Simulation summary

| Crystal | Space group | Theory | Remark | Result | observed |
|---|---|---|---|---|---|
| Ti$_4$HfTe$_{10}$ | C2/m | r2SCAN+rVV10 | - | mean ε2 of the transitions between bands from 800 to 2500 nm 20.0; mean absorption of a small sphere in water from 700 to 1350 nm 6.1 μm² per μm³; mean absorption of a small sphere in water from 400 to 700 nm 15.2 μm² per μm³ | - |
| TbMn6Ge6 | P6/mmm, #191 | DFT-r2SCAN | 4f moments left out | largest atomic moment 2.46 μB; magnetisation 0.00 T; size of the spin polarisation at Fermi level 0.00 %; lead of parallel spins over the best other order -18 meV per magnetic atom | ordered moment 8.43 μB (for Tb, 2 K, neutron diffraction) |
| SnGeO3 | R-3 | r2SCAN+rVV10 with the gap of HSE06, with independent particles | - | film's extinction coefficient k at 633 nm 0.00; film's refractive index n at 633 nm 2.15 | - |
| 1T-TiTe$_2$ | - | DFT-r2SCAN | relaxed again to a volume 9% larger than its try's | phonon-limited resistivity at 300 K 88.0 μΩ cm | resistivity 439 μΩ cm (single crystal, 295 K) |
| TaHfN$_2$ | P4/mmm | r2SCAN, for the best-conducting or the mean polarisation | above a zero of ε1 at 4.10 eV that is too damped to count | energy of the lowest plasmon for the best-conducting or the mean polarisation 19.30 eV | - |
| wurtzite-derived WZn$_3$N$_4$ | - | DD-RSH-CAM with spin-orbit coupling | - | calculated band gap 4.21 eV | band gap 4.0 eV (powder, diffuse reflectance) |
| CuNa$_5$I$_4$ | I4/mmm | r2SCAN+rVV10 | - | density 3.60 g/cm³; energy above competing phases 181 meV/atom; cohesive energy 2.56 eV/atom | - |
| Sm2PdGa3 | Cm, #8 | DFT-r2SCAN | - | formation energy -0.84 eV/atom | - |
| SnPt$_2$Y | P6$_3$/mmc | G0W0 from r2SCAN | - | lifetime of electrons at 2 eV by G0W0 9.4 fs; inelastic mean free path of electrons at 2 eV by G0W0 5.6 nm; inelastic mean free path of electrons at 5 eV by G0W0 1.1 nm; lifetime of holes at 2 eV by G0W0 8.7 fs; inelastic mean free path of holes at 2 eV by G0W0 2.2 nm | - |
| Cu2NiSiO5 | P1 | r2SCAN+U | - | volume 11.1 Å³/atom | - |
| RbLaS2 | R-3m, #166 | G0W0 with spin-orbit coupling | - | calculated band gap 4.08 eV | RbLaS2 (R-3m): band gap 3.84 eV (doped, band edge in photoluminescence excitation) |
| GaInSe$_3$(10$\bar{1}$0) | P6$_1$ | r2SCAN+rVV10 | perhaps lowered by a distortion | surface energy 0.49 J/m2 | - |
| SnGa$_4$Sb$_2$Se | I$\bar{4}$2m | TASK | - | calculated excess of the least direct gap over the band gap in TASK 0.00 eV | - |
| Sn$_4$Th$_5$ | P6$_3$/mcm | r2SCAN+rVV10 | - | formation energy -0.69 eV/atom | - |
| K$_2$S$_2$ | P$\bar{6}$2m | DFT-HSE06 | - | calculated least direct gap 2.95 eV | - |
| Ga$_2$Sr | P6/mmm | DFT-r2SCAN | - | width of the hyperbolic range of photon energy 0.00 eV; chroma C* 17; lightness L* 72; redness a* 13; yellowness b* 11; least plasma energy over polarisations 2.72 eV | - |